Calculated properties

GeSi2P4 (space group I-4) | r2SCAN meta-GGA | V/N: 19.6 Å³/atom
La2Y4Se9S2 (space group Pm, No. 6), NM calculation | r2SCAN meta-GGA | V/N: 24.5 Å³/atom
ThOF2 (space group Pm) | r2SCAN meta-GGA | V/N: 15.5 Å³/atom
KLuHgF6 (space group Imm2) | r2SCAN meta-GGA | V/N: 14.5 Å³/atom
Fe2O(PO4) (space group C2/c) | PBE+U | V/N: 11.6 Å³/atom; vs experiment: volume = 11.10 Å³/atom (diffraction)
Zr4CdTl (space group I41/amd, No. 141) | r2SCAN+rVV10 | V/N: 22.3 Å³/atom
Rb2MgCrF6 (space group Cmmm) | r2SCAN+U | V/N: 14.3 Å³/atom
BaMn2SbAs (space group I4mm, No. 107) | r2SCAN meta-GGA | V/N: 25.7 Å³/atom
Ba2FeUO6 (space group Fm-3m, No. 225) | r2SCAN+U | V/N: 14.7 Å³/atom; vs experiment: volume = 14.61 Å³/atom (diffraction)
Fe2As (space group Pnma, No. 62) | r2SCAN meta-GGA | V/N: 13.7 Å³/atom; vs experiment: Fe2As (P4/nmm): volume = 13.10 Å³/atom (diffraction)
CaPtSn2O6 (space group Cmmm) | HSE06 hybrid DFT | V/N: 12.6 Å³/atom
Li2PmZn4 (space group I4/mmm) | r2SCAN meta-GGA | V/N: 17.1 Å³/atom
AgF3 (space group C2/c, No. 15) | r2SCAN meta-GGA | V/N: 14.4 Å³/atom
NaY(CO3)2 (space group P-31c, No. 163) | r2SCAN meta-GGA | V/N: 12.0 Å³/atom
Ba2CuHgO4 (space group P4/mmm) | HSE06 hybrid DFT | V/N: 18.4 Å³/atom
half-Heusler ThPtSn | r2SCAN+rVV10 | V/N: 25.9 Å³/atom
V2Re3Mn (space group P-3m1, No. 164) | r2SCAN meta-GGA | V/N: 13.7 Å³/atom
Bi2SeS2 (space group R3m) | r2SCAN+D4 | V/N: 27.3 Å³/atom
CoSc7I12 (space group R-3, No. 148) | r2SCAN+U | V/N: 33.7 Å³/atom
Ag4Sn3Se5 (space group C2, No. 5) | DFT (PBE) | V/N: 25.1 Å³/atom
Ni4AlB4 (space group Immm, No. 71) | DFT (PBE) | V/N: 8.8 Å³/atom
Rb2KScF6 (space group R3) | r2SCAN meta-GGA | V/N: 19.0 Å³/atom; vs experiment: Rb2KScF6 (P21/c): volume = 18.17 Å³/atom (150 K, diffraction)
CsTcO4 (space group Pnma) | r2SCAN meta-GGA | V/N: 20.3 Å³/atom
Ba2MgWO6 (space group P-3m1, No. 164) | r2SCAN+U | V/N: 15.0 Å³/atom; vs experiment: Ba2MgWO6 (Fm-3m): volume = 13.35 Å³/atom (diffraction)